{"compound": "Ge2N2O", "space_group": "Cmc21, orthorhombic", "system": "O-site H (HO), with 16.7% hydrogen", "method": "PBE", "total magnetic moment per cell [Bohr magnetons]": 1, "largest single-site spin moment (m_max) [Bohr magnetons]": 0.116}
{"compound": "Ge2SSe", "space_group": "P21/m, monoclinic", "system": "two-dimensional crystal, 2 ML", "experimental value": "Ge2SSe (alloy, Pnma): ionisation energy 5.6 eV (XPS)", "method": "MS2", "ionisation energy [eV]": 4.8}
{"compound": "CrPtTe2", "space_group": "P-3m1", "system": "(10-10) surface, 10.9 Å film", "method": "PBEsol", "remark": "doubtful: the cells may differ in a second way, such as a distortion that only some of them made, so their differences needn't come from the stated change", "density of states within about 0.2 eV of the Fermi energy [states/eV per atom]": 0.454, "spin polarization ratio near the Fermi energy [%]": 24.00, "largest single-site spin moment (m_max) [Bohr magnetons]": 3.467}
{"compound": "Mg17InAl3Sn3", "space_group": "C2, monoclinic", "method": "PBE", "density of states within about 0.4 eV of the Fermi energy [states/eV per atom]": 0.426}
{"compound": "silicon", "system": "(001) surface, H-terminated 5.4 Å slab", "method": "r2SCAN", "z_max − z_min of the non-H nuclei in the slab [angstrom]": 4.025, "d_min (non-H atoms only) [angstrom]": 2.340}
{"compound": "Ca6MnN5", "space_group": "P63/mcm, hexagonal", "system": "neutral F in an interstitial position (F(i)), 24-atom supercell", "method": "HSE06", "remark": "doubtful", "calculated largest gap near EF [eV]": 1.788}
{"compound": "full-Heusler NbFe2Al", "space_group": "Fm-3m, cubic", "system": "(110) surface, 4.2 Å thick film", "method": "PBE", "remark": "doubtful", "surface energy [J m-2]": 2.5}
{"compound": "BaMg2", "space_group": "P63/mmc, hexagonal", "system": "(10-10) surface, 17.0 Å thick film", "method": "r2SCAN", "mean nearest-neighbour (NN) spacing [angstrom]": 3.339, "distance between the top and bottom atomic planes of the slab [angstrom]": 15.45, "minimum nearest-neighbour distance [angstrom]": 3.061}
{"compound": "AgCuSn", "space_group": "I4/mmm, tetragonal", "system": "(001) surface, 19.2 Å thick film", "method": "PBE", "electron work function [eV]": 4.3}
{"compound": "cubic indium nitride", "system": "(110) surface, 5.4 Å thick film", "experimental value": "bulk InN (zincblende, F-43m): band gap 0.61 eV (direct)", "method": "HSE06", "calculated band gap Eg [eV]": 1.3}
{"compound": "boron nitride", "space_group": "P-6m2, hexagonal", "system": "neutral B self-interstitial (B(i)), biaxially strained by -3% in the (0001) plane, cell of 36 atoms", "method": "LDA", "total magnetic moment per cell [Bohr magnetons]": 1, "largest single-site spin moment (m_max) [Bohr magnetons]": 0.467}
{"compound": "KNaSe", "space_group": "F-43m, cubic", "method": "r2SCAN", "lattice parameter a [angstrom]": 7.295}
{"compound": "TiPtSi2", "space_group": "Pmc21", "system": "(010) surface, 4.7 Å film", "method": "PBE", "mean nearest-neighbour (NN) spacing [angstrom]": 2.463, "distance between the top and bottom atomic planes of the slab [angstrom]": 3.786, "minimum nearest-neighbour distance [angstrom]": 2.361}
{"compound": "3R-MoSSe", "system": "two-dimensional crystal, 3 ML", "method": "SevenNet-0+D3(BJ) (machine-learned potential)", "cleavage energy [J m-2]": 0.5}
{"compound": "HfTa2TiO8", "space_group": "Cmm2, orthorhombic", "method": "r2SCAN", "calculated band gap Eg [eV]": 0.0}
{"compound": "2H β-gallium selenide", "system": "two-dimensional crystal, layer number N = 1", "experimental value": "GaSe (phase not stated): electron affinity 3.35 eV", "method": "rev-vdW-DF2", "CBM depth below vacuum [eV]": 4.1}
{"compound": "SrCu2As2", "space_group": "I4/mmm", "system": "(100) surface, 8.3 Å film", "method": "PBEsol", "electron work function [eV]": 3.5}
{"compound": "WMoSi4", "space_group": "P4/mmm", "system": "neutral Mo vacancy, 24-atom cell, from the pure elements", "method": "MACE-MPA-0 (machine-learned potential)", "formation energy E_f [eV]": 3.6}
{"compound": "Al2Ga2AsPSb2", "space_group": "Pm, monoclinic", "system": "neutral Al vacancy (VAl) (next to 1 As and 3 Sb), 32-atom cell, chemical potentials of the pure elements", "method": "MACE-MPA-0 (machine-learned potential)", "formation energy E_f [eV]": 1.4}
{"compound": "silver", "system": "(111) surface, 7.0 Å thick film", "experimental value": "Ag (Fm-3m): mean surface energy 1.12 J/m² (at the melting point)", "method": "CHGNet 0.3.0 (machine-learned potential)", "surface energy [J m-2]": 0.5}
{"compound": "In3Al2GaP3As3", "space_group": "Cm, monoclinic", "system": "(010) surface, 6.1 Å thick film", "method": "PBEsol", "CBM depth below vacuum [eV]": 4.8}
{"compound": "PbSrHfTiO6", "space_group": "Pmm2, orthorhombic", "system": "Hf-site Zr (ZrHf), 1 in every 4 substituted", "method": "PBEsol", "lattice parameter a [angstrom]": 5.617, "unit-cell edge length b [angstrom]": 5.640, "lattice parameter c [angstrom]": 4.165, "average distance from the dopant site to its 6 nearest neighbors [angstrom]": 2.078, "relative change in mean atomic volume [%]": 0.301}
{"compound": "TiW2", "space_group": "P-3m1, trigonal", "system": "(11-20) surface, 8.9 Å thick film", "method": "PBE", "remark": "doubtful: it includes the strain energy of another functional's geometry", "surface energy [J m-2]": 2.7}
{"compound": "Ta", "space_group": "Im-3m", "system": "(110) surface, 7.0 Å film", "method": "PBEsol", "density of states within about 0.2 eV of the Fermi energy [states/eV per atom]": 1.292}
{"compound": "TiNbGe4", "space_group": "F222", "system": "(110) surface, 8.6 Å film", "method": "r2SCAN", "remark": "doubtful: it includes the strain energy of another functional's geometry", "surface energy [J m-2]": 1.8}
{"compound": "Hf3Si2", "space_group": "P4/mbm", "system": "(100) surface, 14.0 Å film", "method": "r2SCAN", "density of states within about 0.2 eV of the Fermi energy [states/eV per atom]": 0.721}
{"compound": "H-LaBO3", "space_group": "P21/m", "system": "(010) surface, 7.7 Å film", "method": "HSE06+D3(BJ)", "ionisation energy [eV]": 7.3}
{"compound": "NbMo3N4", "space_group": "P-6m2, hexagonal", "system": "neutral N vacancy (VN) (next to 6 Mo), 32-atom supercell", "method": "r2SCAN", "density of states within about 0.4 eV of the Fermi energy [states/eV per atom]": 0.331}
{"compound": "Ga2TeSe", "space_group": "R3m, rhombohedral", "system": "two-dimensional crystal, 3 ML", "experimental value": "GaTe0.5Se0.5 (alloy, monoclinic, C2/m): band gap 1.8 eV (nanostructure, photoluminescence)", "method": "HSE06@PBE", "calculated band gap Eg [eV]": 1.1}
{"compound": "niobium arsenide", "space_group": "I41md, tetragonal", "system": "Nb-site Hf (HfNb), 1 in every 18 substituted", "method": "PBE", "remark": "doubtful: it includes the strain energy of another functional's geometry", "substitutional energy [eV]": -0.5}
{"compound": "Al4Se3S", "space_group": "P3m1, trigonal", "system": "neutral Se vacancy (VSe) (site 1 of 3), 32-atom cell, chemical potentials of the pure elements", "method": "r2SCAN+D3(BJ)", "formation energy E_f [eV]": 3.7}
{"compound": "Nb3Te4", "space_group": "P63/m, hexagonal", "method": "r2SCAN+rVV10", "density of states within about 0.4 eV of the Fermi energy [states/eV per atom]": 0.365}